3R-indium monoselenide by r²SCAN+D3(BJ) (remark: doubtful: it includes the strain energy of another functional's geometry) -> E_form -0.67 eV per atom [measured: formation enthalpy -118 kJ/mol (at 298 K)]
ordered Ge0.25Sn0.25Si0.5O2 (P3) by PBE -> E_form -2.11 eV per atom